monoclinic HfZrO4 (HZO) (#7) | DFT-PBE | lattice parameter along the a axis: 5.164 Å | b-axis length: 5.216 Å | lattice parameter c: 5.353 Å | density ρ: 7.796 g/cm3 | mean nearest-neighbor separation: 2.085 Å | interaxial angle β in the conventional cell: 99.61 deg
rhombohedral SrCaIr3O8 (#160), O-site F (F_O) (site 3 of 4), 1/16 substitution | DFT-PBEsol | lattice parameter along the a axis: 6.322 Å | lattice parameter c: 15.19 Å | mean distance between the dopant and its 2 nearest neighbours: 2.120 Å | per-atom volume change ΔV/V_0: 0.749 %
trigonal NbWS3Se (#156), S-site Br (Br_S) (site 3 of 3), 8.33% Br substitution | PBE+D3(BJ) | lattice parameter along the a axis: 3.262 Å | lattice parameter c: 12.09 Å | mean distance between the dopant and its 3 nearest neighbours: 2.597 Å | per-atom volume change ΔV/V_0: -0.005 %
Se (P3121), Br substituting for Se, 5.56% Br | PBE+D3(BJ) | lattice parameter along the a axis: 4.011 Å | lattice parameter c: 5.243 Å | mean distance between the dopant and its 2 nearest neighbours: 2.724 Å | per-atom volume change ΔV/V_0: 0.624 %
Ag (silver) | DFT-PBEsol | lattice parameter along the a axis: 4.053 Å | density ρ: 10.76 g/cm3 | mean nearest-neighbor separation: 2.866 Å | average nearest-neighbor distance around Ag (CN = 12): 2.866 Å; vs experimental value: a = 4.08 Å (cubic, 300 K), density = 10.5 g/cm³ (bulk)
Mg3Sn, (0001)-oriented film, approximately 10 Å thick | DFT (LDA) | lattice parameter along the a axis: 6.196 Å | mean nearest-neighbor separation: 3.058 Å | out-of-plane distance between the outermost atoms: 7.725 Å
GeSi9 (Cm), B substituting for Si (site 6 of 9), 3.7% B | DFT-r2SCAN | lattice parameter along the a axis: 12.68 Å | b-axis length: 3.822 Å | lattice parameter c: 9.359 Å | mean distance between the dopant and its 4 nearest neighbours: 2.069 Å | per-atom volume change ΔV/V_0: -3.050 %
Pb5S2Se2Te (I4mm) | DFT-PBEsol | lattice parameter along the a axis: 4.309 Å | lattice parameter c: 30.64 Å | density ρ: 8.088 g/cm3 | mean nearest-neighbor separation: 2.918 Å | shortest interatomic contact: 2.841 Å
monoclinic BiSbTe3 (#12), Te-site As (As_Te) (next to 3 Sb), 1/18 substitution | PBE+D3(BJ) | lattice parameter along the a axis: 7.431 Å | b-axis length: 4.289 Å | lattice parameter c: 20.10 Å | mean distance between the dopant and its 3 nearest neighbours: 2.775 Å | per-atom volume change ΔV/V_0: -1.963 %
trigonal Cd4SeTe3 (#156), Te-site Sb (Sb_Te) (site 2 of 3), 8.33% Sb substitution | DFT-PBE | lattice parameter along the a axis: 4.592 Å | lattice parameter c: 15.18 Å | mean distance between the dopant and its 4 nearest neighbours: 2.800 Å | per-atom volume change ΔV/V_0: -0.263 %
orthorhombic K3LiGe4 (#62), K-site Ba (Ba_K) (16-fold site), 1/12 substitution | DFT-PBEsol | lattice parameter along the a axis: 7.590 Å | b-axis length: 9.744 Å | lattice parameter c: 12.29 Å | mean distance between the dopant and its 16 nearest neighbours: 3.827 Å | per-atom volume change ΔV/V_0: -0.883 %
alpha-silicon nitride (#159), Si-site Ce (Ce_Si) (site 1 of 2), 1/12 substitution | DFT-PBEsol | lattice parameter along the a axis: 7.925 Å | lattice parameter c: 5.703 Å | mean distance between the dopant and its 4 nearest neighbours: 2.162 Å | per-atom volume change ΔV/V_0: 4.901 %
rhombohedral Mg2GeSiO6 (#146) | DFT-PBE | lattice parameter along the a axis: 4.902 Å | lattice parameter c: 13.79 Å
trigonal K3NaS2O8 (#164), K-site Sr (Sr_K) (20-fold site), 1/9 substitution | DFT-PBEsol | lattice parameter along the a axis: 5.725 Å | lattice parameter c: 7.364 Å | average distance from the dopant site to its nearest neighbor: 2.447 Å | per-atom volume change ΔV/V_0: 3.033 %
monoclinic Ga5As4Bi (#8), As-site P (P_As) (site 2 of 2), 1/12 substitution | DFT-PBEsol | lattice parameter along the a axis: 7.067 Å | b-axis length: 20.47 Å | lattice parameter c: 4.059 Å | mean distance between the dopant and its 4 nearest neighbours: 2.389 Å | per-atom volume change ΔV/V_0: -0.810 %
ScSb (scandium antimonide), (001)-oriented film, approximately 12 Å thick | DFT-PBE | lattice parameter along the a axis: 4.156 Å | mean nearest-neighbor separation: 2.904 Å | out-of-plane distance between the outermost atoms: 9.150 Å
rhombohedral Li2NbBiO6 (#146), Bi-site Sn (Sn_Bi), 1/4 substitution | DFT (LDA) | lattice parameter along the a axis: 5.266 Å | lattice parameter c: 13.96 Å | mean distance between the dopant and its 6 nearest neighbours: 2.074 Å | per-atom volume change ΔV/V_0: -1.074 %
monoclinic NaO3Cl (#11) | DFT-PBEsol | lattice parameter along the a axis: 4.174 Å | b-axis length: 5.366 Å | lattice parameter c: 6.463 Å | density ρ: 2.538 g/cm3 | mean nearest-neighbor separation: 1.689 Å | interaxial angle β in the conventional cell: 105.9 deg; vs experimental value: NaO3Cl (P213): density = 2.49 g/cm³ (single crystal, 293 K)
monoclinic Al3PSb2 (#8), Al-site Zn (Zn_Al) (next to 2 P and 2 Sb), 1/15 substitution | DFT-PBEsol | lattice parameter along the a axis: 7.240 Å | b-axis length: 12.55 Å | lattice parameter c: 4.154 Å | mean distance between the dopant and its 4 nearest neighbours: 2.515 Å | per-atom volume change ΔV/V_0: -0.492 %
tetragonal BaCu3Ga4 (#123) | DFT-PBE | lattice parameter along the a axis: 4.340 Å | lattice parameter c: 8.277 Å
rhombohedral Li2Si (#166), Si-site As (As_Si), 1/8 substitution | DFT-r2SCAN | lattice parameter along the a axis: 4.338 Å | lattice parameter c: 18.37 Å | average distance from the dopant site to its nearest neighbor: 2.366 Å | per-atom volume change ΔV/V_0: -0.485 %
orthorhombic PbSe (lead selenide) (#63) | rev-vdW-DF2 | lattice parameter along the a axis: 4.282 Å | b-axis length: 12.01 Å | lattice parameter c: 4.469 Å | density ρ: 8.270 g/cm3 | mean nearest-neighbor separation: 2.841 Å | mean interlayer spacing ⟨d⟩: 6.005 Å; vs experimental value: PbSe (clausthalite, Fm-3m): density = 8.1 g/cm³ (288 K)
Ag3Sb (Pmm2) | DFT-r2SCAN | lattice parameter along the a axis: 3.284 Å | b-axis length: 4.692 Å | lattice parameter c: 5.120 Å; vs experimental value: a = 3.008, b = 4.828, c = 5.214 Å (on the paper's own axes)
tetragonal SrCaCu2O4 (#139), Cu-site Au (Au_Cu), 25% Au substitution | DFT-PBE | lattice parameter along the a axis: 5.658 Å | lattice parameter c: 6.708 Å | per-atom volume change ΔV/V_0: 3.854 %
rhombohedral SnZnSSe (#160) | rev-vdW-DF2 | lattice parameter along the a axis: 3.892 Å | lattice parameter c: 23.87 Å
Sn3Si5 (Pm), B substituting for Si (site 10 of 10), 10% B | DFT-r2SCAN | lattice parameter along the a axis: 7.038 Å | b-axis length: 4.023 Å | lattice parameter c: 13.65 Å | mean distance between the dopant and its 4 nearest neighbours: 2.241 Å | per-atom volume change ΔV/V_0: -5.329 %
rhombohedral In4As3Sb (#160) | DFT-PBEsol | lattice parameter along the a axis: 4.383 Å | lattice parameter c: 42.99 Å
trigonal ZrRuP (zirconium ruthenium phosphide) (#157), Ru-site Cu (Cu_Ru), 1/9 substitution | DFT-PBE | lattice parameter along the a axis: 6.456 Å | lattice parameter c: 3.811 Å | mean distance between the dopant and its 12 nearest neighbours: 2.782 Å | per-atom volume change ΔV/V_0: -0.153 %
InAs (indium arsenide) | DFT-PBE | lattice parameter along the a axis: 6.190 Å | density ρ: 5.312 g/cm3 | mean nearest-neighbor separation: 2.681 Å | average nearest-neighbor distance around As (CN = 4): 2.681 Å; vs experimental value: a = 6.036 Å (zincblende), density = 5.67 g/cm³ (zincblende, 300 K)
InGa3N4 (P3m1), O substituting for N (site 1 of 4), 25% O | DFT-PBEsol | lattice parameter along the a axis: 3.307 Å | lattice parameter c: 10.87 Å | mean distance between the dopant and its 4 nearest neighbours: 2.042 Å | per-atom volume change ΔV/V_0: 4.183 %
Sn3GeO8 (Immm) | DFT-PBEsol | lattice parameter along the a axis: 6.270 Å | b-axis length: 6.630 Å | lattice parameter c: 6.646 Å
W4MoN5 (Amm2), S substituting for N (site 3 of 5), 20% S | DFT-PBE | lattice parameter along the a axis: 2.901 Å | b-axis length: 2.918 Å | lattice parameter c: 27.37 Å | mean distance between the dopant and its 6 nearest neighbours: 2.622 Å | per-atom volume change ΔV/V_0: 12.01 %